First-principles data

Q: What does revPBE+D3 give for BiAgP<sub>2</sub>Se<sub>6</sub> (space group R-3)?
A: The cell volume per atom is 23.8 Å^3/atom.
Measurements on it find a volume of 25.30 Å³/atom (293 K, diffraction).

Task: estimate the optB86b-vdW result for KF (space group Fm-3m).
Answer: elastic tensor component C<sub>33</sub> 75.9 GPa, elastic tensor component C<sub>44</sub> 12.5 GPa and elastic tensor component C<sub>66</sub> 12.5 GPa
Measurements on it find a C44 of 12.5 GPa (single crystal, 300 K).

Task: estimate the PBEsol result for scheelite calcium tungsten oxide.
Answer: enthalpy of formation -2.70 eV atom⁻¹
As measured, it has a formation enthalpy of -1645 kJ/mol (298 K, Barin's thermochemical tables).

Task: estimate the HSE06+D3 result for Cr3Ir (space group Pm-3n).
Answer: enthalpy of formation 0.12 eV atom⁻¹

Task: estimate the PBE result for RhCeAs (space group Pnma).
Answer: B<sub>0</sub> 103 GPa
As measured, it has a bulk modulus of 70 GPa (250 K, synchrotron powder XRD in a diamond anvil cell to 2.5 GPa).

Q: What does r2SCAN+D3 give for 1T-titanium(IV) selenide (remark: without LO-TO splitting)?
A: The highest Γ-point phonon frequency is 305 1/cm.

Q: What does vdW-DF3-opt2 give for La<sub>3</sub>S<sub>4</sub> (space group I-43d)?
A: The cell volume per atom is 23.3 Å^3/atom.
Experiment gives it a volume of 23.76 Å³/atom (diffraction).

Task: estimate the G0W0@r2SCAN result for rock-salt YN (space group Fm-3m) (on the r2SCAN structure).
Answer: calculated minimum direct energy gap 1.57 eV
Experiment gives YN (Fm-3m) a smallest direct gap of 1.45 eV (powder, optical absorption edge).

Q: What does PBE0 give for rock-salt sodium hydride?
A: The calculated minimum direct energy gap is 6.53 eV.

Q: What does revPBE give for Ir<sub>2</sub>EuSi<sub>2</sub> (space group I4/mmm)?
A: The enthalpy of formation is -0.95 eV atom⁻¹.

Q: What does r2SCAN0 give for Al<sub>4</sub>BaSe<sub>7</sub> (space group Pc)?
A: The calculated energy gap is 4.40 eV.

Task: estimate the optB88-vdW result for Sn<sub>2</sub>RbBr<sub>5</sub> (space group I4/mcm).
Answer: cell volume per atom 32.1 Å^3/atom